First-principles data

crystal, space group, theory, atomic volume [Å^3/atom], experimental value
Ag₂AsSe₃, Imm2, r²SCAN, 25.8, -
BaMg₂Sb₂, P3̄m1, r²SCAN, 32.6, volume = 31.92 Å³/atom (diffraction)